Computed values

Formula; Space group; Case; Functional; Remark; Result; expt.
tetragonal TlHBr2; No. 140; +3% shear strain between [110] and [001]; HSE06; -; "theoretical smallest direct gap 3.455 eV; hole effective mass mh* harmonically averaged over directions 0.606 m0; elastic strain energy 0.408 meV atom⁻¹; τ 0.143 GPa"; -
trigonal Sr2MgTe3; No. 164; -; DD-PBE0; -; theoretical smallest direct gap 2.825 eV; -
monoclinic Cs3Nb2S11; No. 15; -; HSE06; -; theoretical smallest direct gap 2.425 eV; -
CsRbV2N4; F-43m; -3.6% biaxial strain in the (001) plane, other dimensions held; HSE06; -; "theoretical smallest direct gap 1.405 eV; elastic strain energy 40.36 meV atom⁻¹; average in-plane normal stress (+ tensile, − compressive) -10.90 GPa"; -
CdSe; P63/mmc; started as C2/m; HSE06+D3(BJ); -; "theoretical smallest direct gap 1.475 eV; energy relative to the NiAs-type phase 10.51 meV atom⁻¹"; CdSe (α, P63mc): band gap 1.74 eV (298 K)
monoclinic NiPS3; No. 12; +1% uniaxial strain along [100]; HSEsol; -; "theoretical smallest direct gap 2.842 eV; largest local spin magnetic moment μ_spin 1.477 μ_B"; "unstrained NiPS3 (monoclinic layered honeycomb, C2/m): ordered moment 1.05 μB (for Ni, quoted from earlier experiment); unstrained NiPS3 (monoclinic, C2/m): optical gap 1.6 eV"
triclinic AuBiS; No. 1; on the lattice of CuBiS; HSE06; doubtful; theoretical smallest direct gap 0.894 eV; -
monoclinic IrTaO4; No. 13; -; r2SCAN; -; theoretical smallest direct gap 1.123 eV; -
K3Tl2AuO2Te; P-4m2; -; PBEsol; -; theoretical smallest direct gap 0.659 eV; -
tetragonal Sc2In3Al2N7; No. 107; -; GW (G₀W₀@r2SCAN); -; theoretical smallest direct gap 1.723 eV; -
orthorhombic Ga2BN3; No. 44; at 2.5 GPa; evGW@r2SCAN; -; theoretical smallest direct gap 4.685 eV; -
tetragonal Zn2SiO4; No. 122; at 2.5 GPa; r2SCANh; -; theoretical smallest direct gap 4.451 eV; Zn2SiO4 (willemite, R-3) at ambient pressure: band gap 5.4 eV
CdHgZn6Te8; Cm; -; PBEsol+D3(BJ); -; theoretical smallest direct gap 0.687 eV; -
8H-SiC; P63mc; -2.4% biaxial strain in the (11-20) plane; GFN1-xTB (tight binding); -; theoretical smallest direct gap 2.791 eV; unstrained SiC (cubic, F-43m): smallest direct gap 6.0 eV (300 K)
tetragonal CaMgGe2P4; No. 82; -; DD-RSH-CAM; -; theoretical smallest direct gap 1.665 eV; -
tetragonal Bi4Ti3O12; -; -; HSE06+D3(BJ); -; theoretical smallest direct gap 3.834 eV; -